First-principles data

[DD-RSH-CAM] aluminium niobate in P21212, No. 18, neutral oxygen vacancy (V_O) (next to 1 Al and 2 Nb), 24-atom cell: calculated maximum gap around the Fermi energy = 2.898 eV, calculated highest occupied to lowest unoccupied eigenvalue gap = 1.648 eV
[MACE-MPA-0 (machine-learned potential)] CoNiCuAl3 in P4mm: E_form = -0.49 eV atom⁻¹
[DFT-PBEsol] CaCuF5 in C2/c, No. 15 (remark: not the ground state): density of states within about 0.4 eV of the Fermi energy = 0.297 states/eV per atom, spin polarization near the Fermi level = 52.39 %, maximum atom-resolved spin moment = 0.630 Bohr magnetons
[DFT (r2SCAN)] FeCoNi4S8 in I-4m2, neutral S vacancy (next to 1 Co and 3 Ni), 28-atom cell: density of states within about 0.4 eV of the Fermi energy = 0.587 states/eV per atom
[DFT-PBEsol] YCo2In in Pmma, No. 51: density of states within about 0.4 eV of the Fermi energy = 1.174 states/eV per atom, spin polarization near the Fermi level = -48.71 %, maximum atom-resolved spin moment = 1.367 Bohr magnetons
[MACE-MPA-0 (machine-learned potential)] FePd5Sb in P4/mmm, neutral Fe-on-Pd antisite (10-fold site), 28-atom cell, from the pure elements: ΔEf = 0.80 eV
[hybrid DFT (HSE06)] Pb3SnSe4 in P4/mmm, (110) surface, 15.1 Å film: calculated band gap Eg = 0.72 eV
[DFT (r2SCAN)] Y3Ag3Si2Ge in P-62m, No. 189, (10-10) facet, 6.0 Å film: density of states within about 0.2 eV of the Fermi energy = 0.314 states/eV per atom
[DFT-PBEsol] Cs3AgO in P63/mmc, No. 194: effective mass of electrons = 0.59 mₑ
[DFT-PBEsol] Co2PdNi2 in I4/mmm: a-axis lattice constant = 2.534 Å, unit-cell parameter c = 17.67 Å, volumetric mass density = 10.00 g/cm³, average nearest-neighbour interatomic distance = 2.446 Å, shortest interatomic distance = 2.424 Å
[DFT (r2SCAN)] Ga5AlAs4Sb2 in Pmm2: a-axis lattice constant = 4.126 Å, unit-cell parameter b = 4.127 Å, unit-cell parameter c = 17.45 Å
[DFT (LDA)] PtAuAg2 in Pmm2, No. 25, neutral silver vacancy (V_Ag) (next to 6 Ag, 2 Au and 4 Pt), 32-atom cell, from the pure elements (remark: doubtful: it includes the strain energy of another functional's geometry): ΔEf = 1.84 eV
[hybrid DFT (HSE06)] ordered Sr0.75Ca0.25O in Pm-3m, No. 221, neutral oxygen vacancy (V_O) (next to 2 Ca and 4 Sr), 32-atom cell, from the pure elements: ΔEf = 6.43 eV
[DFT (r2SCAN)] Sr3Ag3Zn8 in C2/m, No. 12, aluminum incorporated on the zinc sublattice (Al_Zn) (5-fold site), 1 in 16: energy of substitution = -0.06 eV
[DFT-PBEsol] Ca2MnPd9 in P4/mmm, No. 123, neutral palladium vacancy (V_Pd) (site 1 of 4), 24-atom cell, from the pure elements: ΔEf = 1.52 eV
[rMS-RPBEl] CaSn2Sb in P4/mmm, No. 123, neutral interstitial oxygen (O_i), 32-atom cell, from the pure elements (remark: doubtful: it includes the strain energy of another functional's geometry): ΔEf = -1.59 eV
[r2SCAN+SOC] MoSi3C4 in Pmm2, No. 25, neutral molybdenum vacancy (V_Mo), 32-atom cell, from the pure elements: ΔEf = 2.29 eV
[r2SCAN+SOC] Pd3Ag5 in Cmmm, Au substituting for Ag (site 2 of 3), 1 in 20 (remark: doubtful: it includes the strain energy of another functional's geometry): energy of substitution = -0.19 eV
[DFT-PBEsol] wurtz-kesterite Li2CoSnS4, antimony incorporated on the cobalt sublattice (Sb_Co), 1 in 4: energy of substitution = 0.74 eV
[r2SCAN+SOC] epsilon-dititanium nitride in P42/mnm, No. 136, indium incorporated on the titanium sublattice (In_Ti), 1 in 16: density of states within about 0.4 eV of the Fermi energy = 0.512 states/eV per atom
[hybrid DFT (HSE06)] ordered Sr0.5Ca0.5F in R-3m, No. 166: density of states within about 0.2 eV of the Fermi energy = 0.162 states/eV per atom, avg. Fermi velocity vF = 3.367 10⁵ m/s
[DFT (r2SCAN)] In5AlP4Sb2 in P1, No. 1, arsenic incorporated on the phosphorus sublattice (As_P) (site 2 of 4), 1 in 8: energy of substitution = -0.04 eV
[PBEsol+DMFT] Sr2TiRuO6 in Fm-3m, No. 225, aluminum incorporated on the ruthenium sublattice (Al_Ru), 1 in 4: largest local d moment surviving at long times in the paramagnet = 1.761 Bohr magnetons, largest instantaneous d-electron local moment = 2.168 Bohr magnetons
[hybrid DFT (HSE06)] cadmium silicon diphosphide chalcopyrite, beryllium incorporated on the cadmium sublattice (Be_Cd), 1 in 8: calculated maximum gap around the Fermi energy = 1.869 eV, calculated highest occupied to lowest unoccupied eigenvalue gap = 1.869 eV [experiment: undoped CdSiP2 (chalcopyrite, I-42d): band gap = 2.15 eV]